AM05 gives orthorhombic Ti₂MoWAg₆Al₆ (space group No. 69) a D(E) averaged from about 0.4 eV below to about 0.4 eV above EF of 0.707 states/eV per atom.

r2SCAN predicts that the Mn_In defect in monoclinic InNbO₄ (space group No. 13) (sublattice concentration 1/4) has a net μ_spin per cell of 4 Bohr magnetons and a maximum spin magnetic moment on a single atom of 3.481 Bohr magnetons.

PET-OMat-S (machine-learned potential) gives the V_Nb⁰ defect (14-fold site) in tetragonal Nb₈Pd (space group No. 139) (palladium-rich, 27 atoms/cell) an E_f of 2.8 eV.

AM05 gives V5Se4 (space group I4/m) a D(E) averaged from about 0.4 eV below to about 0.4 eV above EF of 0.779 states/eV per atom.

HSE06+D3(BJ) gives a sheet of monoclinic Hf₂ZrSnS₈ (space group No. 12) (number of layers: 2) a computed band gap of 1.8 eV.

MS-PBEl predicts that the Lu_Ba defect in tetragonal Ba₂Nb₅O₉ (space group No. 123) (sublattice concentration 1/4) has a D(E) averaged from about 0.4 eV below to about 0.4 eV above EF of 0.239 states/eV per atom.

HSE06 predicts that the In_Pt defect (site 3 of 4) in a sheet of Pt₄S₃Se₅ (sublattice concentration 1/12) (remark: doubtful) has a WF of 6.0 eV.

LDA predicts that orthorhombic KLi₂Sb (space group No. 59) has a conduction-band effective mass of 0.29 m_0.

r2SCAN gives the Cuᵢ⁰ defect in orthorhombic Cs₂AgAs (space group No. 63) (32-atom supercell, elemental reference states) (remark: doubtful) an E_f of 1.9 eV.

PBEsol gives orthorhombic MoRh₂ (space group No. 62) a D(E) averaged from about 0.4 eV below to about 0.4 eV above EF of 0.676 states/eV per atom, a modulus of rigidity (Hill average) of 154.0 GPa, a Hill-averaged Young's modulus of 394.5 GPa, an isotropic Poisson ratio (VRH) of 0.281, a polycrystalline longitudinal sound velocity of 6.505 km/s and a shear sound speed (polycrystalline) of 3.590 km/s.

PBEsol gives the Si_Mg defect (site 2 of 2) in β-MgMoO₄ (space group No. 12) (sublattice concentration 1/4) a net μ_spin per cell of 0.000 Bohr magnetons and a maximum spin magnetic moment on a single atom of 0.346 Bohr magnetons.

r²SCAN+SOC predicts that rhombohedral Lu₂O₃ (space group No. 167) has a volume of 14 Å3/atom. When Lu2O3 (I213) is measured, the volume is 14.02 Å³/atom (diffraction).

PET-OMAD-S (machine-learned potential) predicts that tetragonal Ru₂IrSi₃ (space group No. 123) (remark: without LO-TO splitting) has a top zone-centre optical mode of 436 1/cm.

r2SCAN gives the (111) surface of L12 TiIr3 (space group Pm-3m) (8.9 Å film) a mean nearest-neighbor separation of 2.618 Å, a slab thickness d between the centres of the outermost atoms of 6.557 Å and a separation of the closest pair of atoms of 2.599 Å.

r²SCAN+D3(BJ) gives hexagonal HfTiPd₄Al₂(112̄0) surface (space group No. 187) (thickness t = 10.6 Å) a D(E) averaged from about 0.2 eV below to about 0.2 eV above EF of 0.679 states/eV per atom.

PBEsol+DMFT predicts that the V_Ru⁰ defect in tetragonal RuCuCo₂Al₄ (space group No. 139) (32-atom host supercell) has a largest local d moment surviving at long times in the paramagnet of 0.172 Bohr magnetons and a maximum instantaneous local moment of a d shell of 1.371 Bohr magnetons.

r2SCAN gives hexagonal Cd₃S₂Te(101̄0) surface (space group No. 186) (thickness t = 11.1 Å) an electron affinity χ of 4.2 eV.

PBEsol predicts that cubic CoMg₄ (space group No. 221) has a D(E) averaged from about 0.4 eV below to about 0.4 eV above EF of 0.580 states/eV per atom, a modulus of rigidity (Hill average) of 14.05 GPa, a Hill-averaged Young's modulus of 38.13 GPa, an elastic tensor component C11 of 110.4 GPa, an elastic tensor component C12 of 11.23 GPa and an elastic tensor component C44 of 3.79 GPa.

r²SCAN+SOC gives the V_Hg⁰ defect (site 4 of 4) in rhombohedral Mg₂CdHg₄Te₇ (space group No. 160) (42-atom supercell, elemental reference states) (remark: doubtful: it includes the strain energy of another functional's geometry) an E_f of 1.8 eV.

EV93 predicts that the Cuᵢ⁰ defect in orthorhombic RbCa₂Cl₅ (space group No. 71) (32-atom host supercell) has a net μ_spin per cell of 0.974 Bohr magnetons and a maximum spin magnetic moment on a single atom of 0.101 Bohr magnetons.

PBEsol gives the V_Ir⁰ defect in tetragonal Sc₂IrPd₃Si₄ (space group No. 115) (40-atom host supercell) a D(E) averaged from about 0.4 eV below to about 0.4 eV above EF of 0.460 states/eV per atom.

HSE06 gives Ni substituting for Pt in Ca2PtAu (space group Amm2) (1 in 6) a D(E) averaged from about 0.4 eV below to about 0.4 eV above EF of 0.328 states/eV per atom.

PBEsol predicts that the S_Se defect (site 2 of 3) in trigonal HgZn₅Se₃Te₃ (space group No. 156) (sublattice concentration 1/12) has a substitutional energy of -0.1 eV.

SCAN+rVV10 predicts that a sheet of monoclinic Sb₂AsS₂ (space group No. 12) (number of layers: 3) has an electron affinity χ of 3.8 eV.